ordered Ga₁.₅Al₀.₅S₃ in Cm, (0 1 0) surface plane, 7.3 Å film; HSE06 hybrid DFT (remark: doubtful: the cells may differ in a second way, such as a distortion that only some of them made, so their differences needn't come from the stated change); theoretical electronic band gap: 2.6 eV
ordered Al₀.₅Ga₀.₅F₃ in R-3; PET-MAD-S 1.6 (machine-learned potential); Debye temperature from elastic constants: 546.8 K
Ge3Si in P3m1, neutral Ge-on-Si antisite, 36-atom cell, Ge-rich; DFT-LDA (remark: doubtful: it includes the strain energy of another functional's geometry); ΔEf: 0.1 eV
CdCl2-type CoCl₂ in R-3m, two-dimensional crystal, 3 layers; rev-vdW-DF2; EA: 6.3 eV
WMo2 in I4/mmm; GGA-PBEsol; unit-cell parameter a: 3.136 angstrom; unit-cell edge length c: 9.420 angstrom; density: 13.47 g/cm³; average nearest-neighbor distance ⟨dNN⟩: 2.717 angstrom; minimum distance between any two atoms: 2.717 angstrom
BiSbTe₃ in R3m; MACE-MPA-0+D3(BJ) (machine-learned potential); volume per atom: 33 Å³ per atom
ordered Sn₁.₅GeSi₀.₅N₄ in Pm, neutral Sn vacancy (site 1 of 3), 28-atom cell; GGA-PBE; total spin moment ms of the cell: 4 μB; largest local spin magnetic moment μ_spin: 0.616 μB
MnCoFe₄O₈ in F-43m; GGA-PBE; formation energy: -1.2 eV per atom
In2Al5GaN2As6 in Cm; GGA-PBE; volume per atom: 21 Å³ per atom
CoPt₂Ni in Cmmm; rVV10; density of states N(E) averaged over approximately EF ± 0.4 eV: 1.286 states/eV per atom; spin polarisation near the Fermi level: -43.21 %; largest local spin magnetic moment μ_spin: 1.847 μB
β-Sn in I41/amd, (110) surface, 8.4 Å film; GGA-PBE; work function φ: 4.3 eV; vs experiment: Sn (β, tetragonal, I41/amd): work function 4.38 eV (photoelectric)
romarchite (SnO), under -0.75% of biaxial strain in the (001) plane; PBEsol+D3(BJ); density of states N(E) averaged over approximately EF ± 0.4 eV: 0.054 states/eV per atom
ZrTi₂ in P6/mmm, neutral Ti on the Zr site, 36-atom cell; GGA-PBE; density of states N(E) averaged over approximately EF ± 0.4 eV: 1.156 states/eV per atom
SnSi₅C₆ in Cm; GGA-PBEsol; direction-averaged optical dielectric constant: 7.598; static refractive index n(0) averaged over directions: 2.756
ordered W₀.₅Mo₀.₅S₂ in R3m, neutral S vacancy (site 3 of 4), 24-atom cell; HSE06@PBE; theoretical maximum gap around the Fermi energy: 0.941 eV; theoretical HOMO-LUMO energy gap ΔEHL: 0.941 eV; vs experiment: W0.5Mo0.5S2 (R3m): band gap 2.2 eV (nanostructure, 1 layer, 295 K, scanning tunnelling spectroscopy)
ordered Ge₀.₅Si₂.₅N₄ in Pm, substitutional C on the N site (site 5 of 8), 12.5% C; WC; total spin moment ms of the cell: 1 μB; largest local spin magnetic moment μ_spin: 0.224 μB
Ti₂Co₃Al₃ in R3m; PET-OMat-S (machine-learned potential); formation energy: 0.0 eV per atom
rock-salt SrTe in Fm-3m, (1 1 0) surface plane, 18.7 Å film; GGA-PBEsol; ionisation energy: 4.2 eV
skippenite (Bi₂Se₂Te) in R-3m, two-dimensional crystal, 3 layers; PBE0@PBE; ionisation energy: 6.0 eV
theta-Al2O3 in C2/m, (100) surface, 5.7 Å film; GGA-PBEsol; ionisation energy: 7.0 eV
γ-Fe₂SiO₄, substitutional Ge on the Si site, 1 in 4; GGA-PBE; unit-cell parameter a: 8.301 angstrom; mean distance between the dopant and its 4 nearest neighbours: 1.800 angstrom; per-atom volume change ΔV/V0: 1.755 %
ordered W₀.₇₅Mo₀.₂₅S₁.₂₅Se₀.₇₅ in Cm, substitutional Bi on the Se site (site 1 of 3), 1 in 6; HSEsol (remark: doubtful); total spin moment ms of the cell: 0.000 μB; largest local spin magnetic moment μ_spin: 0.000 μB
ordered SnS₀.₅Se₀.₅ in Pmn2₁, (1 0 0) surface plane, 8.2 Å film; SCAN; ionisation energy: 5.3 eV
ordered Cd₀.₆Hg₀.₄Te in Cm, substitutional Zn on the Cd site (site 3 of 3), 1 in 9; GGA-PBE; theoretical HOMO-LUMO energy gap ΔEHL: 0.000 eV
ordered Ga₀.₅In₀.₅N in R-3m, (10-10) surface plane, 5.4 Å film; HSE06 hybrid DFT; theoretical electronic band gap: 0.3 eV; vs experiment: Ga0.5In0.5N (alloy, wurtzite, P63mc): band gap 1.75 eV (film, 295 K, optical absorption)
ordered Ta₀.₅Nb₀.₅SeTe in P-6m2, substitutional Bi on the Se site, 1 in 8; PBE+D3(BJ) (remark: doubtful); density of states N(E) averaged over approximately EF ± 0.4 eV: 0.826 states/eV per atom
Nb₅CrGa₂ in P-4m2; GGA-PBEsol; volume per atom: 16 Å³ per atom
ordered Ga₀.₅Al₀.₅As₀.₅Sb₀.₅ in P3m1, (11-20) surface plane, 8.5 Å film; r2SCAN+D3(BJ); EA: 3.9 eV
β-Si₃N₄ in P6₃/m, (0001) surface plane, 4.4 Å film; non-SCC DFTB (tight binding); surface energy per unit area: 1.6 J m⁻²; vs experiment: Si3N4 (phase not stated): mean surface energy 1.8 J/m² (clean powder)
YInO₃ in R32, neutral O vacancy (site 2 of 2), 30-atom cell, from the pure elements; WC (remark: doubtful: it includes the strain energy of another functional's geometry); ΔEf: 4.2 eV
ordered W₀.₅Mo₀.₅Al₅ in P312, neutral Al vacancy (site 2 of 5), 36-atom cell, from the pure elements; GGA-PBE; ΔEf: 1.8 eV
BSbO₄ in I-4, (1 0 0) surface plane, 7.2 Å film; r2SCAN meta-GGA; theoretical electronic band gap: 3.3 eV